Calculated properties

monoclinic In₄TeSeS₂ (Pm)
functional: r2SCAN+D3(BJ)
lattice constant a: 6.954 Å
lattice constant b: 4.027 Å
lattice constant c: 8.782 Å
density: 5.112 g/cm³
mean distance to the nearest neighbour: 2.614 Å
β of the conventional cell: 105.4 °

MgSn₃O₄, nanosheet
functional: DFT (LDA)
remark: doubtful
electron affinity: 3.11 eV

orthorhombic TaNbP₂ (Imm2), (100) slab, 9.9 Å slab
functional: DFT-PBEsol
mean distance to the nearest neighbour: 2.466 Å
distance between the film's outermost nuclei: 8.401 Å
shortest distance between two atoms: 2.385 Å

antifluorite potassium selenide (Fm-3m), (111) slab, 4.3 Å slab
functional: HSE06@PBE
ionization potential: 3.91 eV

rhombohedral Ca₃AsPO₈ (R3m)
functional: DFT-PBE
volume: 12.6 Å³ per atom

cubic lithium sulfide, (110) slab, 10.1 Å slab
functional: WC
remark: doubtful: it includes the strain energy of another functional's geometry
surface energy: 0.62 J/m²

rhombohedral GeSi₉ (R3m), neutral vacant Si site (Va_Si) (site 6 of 9), supercell of 40 atoms, under silicon-rich conditions
functional: SevenNet-0 (machine-learned potential)
defect formation energy: 2.29 eV

monoclinic WMoSe₄ (C2/m), nanosheet, 3 ML
functional: rVV10
electron affinity: 4.09 eV

trigonal Y₃Sc₂AlN₆ (P3m1)
functional: PBE0
calculated widest gap near the Fermi level: 1.843 eV
calculated gap between filled and empty levels: 1.843 eV

graphite (C) (P63/mmc), sheet, 1 layer
functional: r2SCAN+rVV10
remark: doubtful
work function: 4.33 eV
experiment: C (graphene monolayer, P63/mmc): work function 4.4 eV (monolayer, UPS)

hexagonal CuZn₃ (P6₃/mmc), (0001) slab, 8.6 Å slab
functional: DFT-PBE
surface energy: 0.83 J/m²

tetragonal NiCu₂ (I4/mmm), neutral vacant Ni site (Va_Ni), 27 atoms per supercell
functional: DFT-PBE
remark: doubtful
density of states within about 0.4 eV of the Fermi level: 0.757 states/eV per atom
spin polarisation near the Fermi level: -10.70 %
net spin moment of the cell: 0.884 μB
largest spin moment on one atom: 0.136 μB